Calculated properties

- CH3SiNO [Pnma], at 4 GPa: MACE-MPA-0+D3(BJ) (machine-learned potential) V/N 11 A^3/atom
- trigonal ordered Mg0.25Hg0.75S0.25Se0.75 [#156]: PET-OMat-S (machine-learned potential) V/N 29 A^3/atom
- Ba2Sc2O5 [P4/mmm]: MACE-MPA-0 (machine-learned potential) V/N 16 A^3/atom
- tetragonal NbPdNO [#129]: DFT-r2SCAN V/N 11 A^3/atom
- In2AlGaS4 [C2]: DFT-PBEsol V/N 23 A^3/atom
- tetragonal UGa3 [#123]: DFT-PBEsol (remark: not the ground state) V/N 18 A^3/atom [measured: UGa3 (Pm-3m): volume = 19.16 Å³/atom (diffraction)]
- monoclinic Ni2GaS3 [#9]: DFT-r2SCAN V/N 17 A^3/atom
- orthorhombic Mn6B2Si [#71], -0.8% biaxial strain in the (100) plane: MACE-MPA-0 (machine-learned potential) V/N 10 A^3/atom